Rb5Tl3O (Cmcm): theory against experiment

Volume. Measurements give 36.78 Å³/atom (273 K, diffraction). Calculations give 37.84 Å³/atom with r²SCAN.